Al4AsN3 (P-43m, No. 215); GGA-PBEsol; atomic volume: 13 Å³/atom
alpha-GeTe; GGA-PBEsol; a-axis length: 4.162 Å; unit cell dimension c: 10.47 Å; ρ_calc: 6.351 g/cm^3; mean nearest-neighbor separation: 2.833 Å; shortest bond length from Ge to its first coordination sphere: 2.833 Å; distance from Ge to its farthest first-shell neighbor: 3.120 Å; vs measured: a = 4.156, c = 10.663 Å (rhombohedral, hexagonal axes), density 6.14 g/cm³
CaCdGe (P-62m, No. 189); WC (remark: doubtful); near-Fermi-level density of states (DOS, window half-width ≈ 0.2 eV): 0.110 states/eV per atom
Sc3InN4 (Cmmm), +2.4% biaxial strain in the (001) plane; GW (G0W0@PBEsol); theoretical band gap Eg: 1.7 eV
ordered InGa0.5Al0.5O3 (R3, No. 146), at 10 GPa; GGA-PBE; a-axis length: 5.189 Å; unit cell dimension c: 13.39 Å; ρ_calc: 6.736 g/cm^3; mean nearest-neighbor separation: 1.946 Å; shortest bond length from Ga to its first coordination sphere: 1.937 Å; distance from Ga to its farthest first-shell neighbor: 2.068 Å
CdCl2-type NiCl2, at 1.5 GPa; PBE+D3(BJ); a-axis length: 3.422 Å; unit cell dimension c: 16.52 Å; ρ_calc: 3.853 g/cm^3; mean nearest-neighbor separation: 2.370 Å; shortest bond length from Cl to its first coordination sphere: 2.370 Å; distance from Cl to its farthest first-shell neighbor: 2.370 Å; vs measured: NiCl2 (R-3m) at ambient pressure: a = 3.478, c = 17.41 Å; NiCl2 (hexagonal, R-3m) at ambient pressure: density 3.55 g/cm³ (298 K)
Pb3Ge5S3Se5, ultrathin sheet, constrained to the Sn3Ge5S3Se5 lattice; GGA-PBE; theoretical minimum direct energy gap: 1.017 eV
LuGaSn (Imma, No. 74), at 4.5 GPa; MACE-MPA-0 (machine-learned potential); atomic volume: 22 Å³/atom
ScIn4AlN6 (Cm, No. 8), [100] axis strained uniaxially by +2%; PET-MAD-S 1.6 (machine-learned potential); atomic volume: 15 Å³/atom
BaF2 (Fm-3m, No. 225), constrained to the SrF2 lattice; GW (G0W0@PBEsol); theoretical band gap Eg: 10.3 eV; vs measured: unstrained BaF2 (phase not stated): band gap 10.75 eV (4.2 K, direct, from n = 1, 2 exciton series extrapolation, exciton series in ε2)
ordered Sc0.5Ga0.5N (R-3m, No. 166), constrained to the ScInN2 lattice; GGA-PBE (remark: without LO-TO splitting); highest optical phonon frequency at Γ: 544 1/cm
ordered Mg0.5Zn0.5SiN2 (Pc, No. 7); RPBE; harmonic mean of the directional hole effective masses: 1.172 m₀
paratellurite (TeO2), [110] axis strained uniaxially by -1.2%; r²SCAN; atomic volume: 15 Å³/atom; vs measured: unstrained TeO2 (P41212): volume 14.70 Å³/atom (diffraction)
tetragonal LaC2 (I4/mmm, No. 139); MACE-MPA-0 (machine-learned potential); minimum optical phonon frequency ω_min at the Γ point (imaginary modes negative): 257.9 1/cm
Ti5TaAl2C4 (P3m1, No. 156), (0001)-plane biaxial strain: -1.2%; r²SCAN; a-axis length: 3.045 Å; unit cell dimension c: 18.75 Å; ρ_calc: 5.760 g/cm^3; mean nearest-neighbor separation: 2.231 Å; shortest bond length from Al to its first coordination sphere: 2.866 Å; distance from Al to its farthest first-shell neighbor: 3.045 Å
MoReSe4 (P-6m2), at 1.5 GPa; r2SCAN+D3(BJ); volumetric strain: -3.410 %
KGdIr2Se6 (P4/mmm, No. 123), (001)-plane biaxial strain: -1.2%; GGA-PBE; a-axis length: 4.766 Å; unit cell dimension c: 10.41 Å; ρ_calc: 7.407 g/cm^3; mean nearest-neighbor separation: 2.655 Å; shortest bond length from Se to its first coordination sphere: 2.398 Å; distance from Se to its farthest first-shell neighbor: 3.370 Å
TaW (Cmmm, No. 65), [010] axis strained uniaxially by +2%; SevenNet-0 (machine-learned potential); atomic volume: 17 Å³/atom
NbW (P4/mmm, No. 123); GGA-PBEsol; atomic volume: 17 Å³/atom
AgMg2GaSe4 (Pmn21, No. 31), biaxially strained by +3.6% in the (010) plane, cell otherwise fixed; r2SCAN+D4; E_strained − E_unstrained: 23.67 meV atom⁻¹; mean in-plane normal stress in the tension-positive convention: 3.875 GPa
ordered Hf0.25Zr0.75O2 (P4/mmm, No. 123); GGA-PBE; theoretical band gap Eg: 3.4 eV
SnSSe, ultrathin sheet; HSEsol; CBM depth below vacuum: 5.2 eV
berndtite (SnS2) (P-3m1, No. 164); HSEsol; theoretical minimum direct energy gap: 2.564 eV; vs measured: smallest direct gap 2.88 eV (CdI2 type, single crystal, forbidden direct transitions, optical absorption)
L12 Pt3Mn, constrained to the Pt3Zn lattice; GGA-PBE; near-Fermi-level density of states (DOS, window half-width ≈ 0.2 eV): 0.812 states/eV per atom; spin polarisation near the Fermi level: 21.46 %; G_VRH: 91.46 GPa; polycrystalline Young's modulus (Hill): 240.4 GPa; elastic modulus C11: 302.8 GPa; elastic modulus C12: 171.8 GPa
MnB2 (P6/mmm, No. 191), at 20 GPa; LDA; net magnetization: 0.0 μ_B/atom; vs measured: MnB2 (AlB2 type, P6/mmm) at ambient pressure: saturation moment per atom 0.0833 μB (bulk magnetic measurements)
ordered Ga0.5Al0.5As0.5Sb0.5 (P3m1, No. 156); PBE+D3; formation energy per atom: -0.3 eV atom⁻¹
Ba2PbRuO6 (C2/m, No. 12); GGA-PBEsol (remark: doubtful: it includes the strain energy of another functional's geometry); formation energy per atom: -1.7 eV atom⁻¹
SnC (P63mc, No. 186), [1-100] axis strained uniaxially by -2.4%; GGA-PBEsol; theoretical band gap Eg: 0.8 eV
ScAg2Al (Fm-3m, No. 225); WC; atomic volume: 17 Å³/atom; vs measured: volume 17.68 Å³/atom (diffraction)
B2 TiRu (Pm-3m, No. 221); PW91; near-Fermi-level density of states (DOS, window half-width ≈ 0.2 eV): 0.265 states/eV per atom; average electron speed at the Fermi level: 7.008 10⁵ m/s; G_VRH: 106.5 GPa; polycrystalline Young's modulus (Hill): 274.2 GPa; elastic modulus C11: 413.7 GPa; elastic modulus C12: 115.2 GPa
SnSi2O6 (C222); GGA-PBE; distance from Sn to its farthest first-shell neighbor: 1.944 Å
AuS (P63mc, No. 186); SCAN; theoretical band gap Eg: 0.0 eV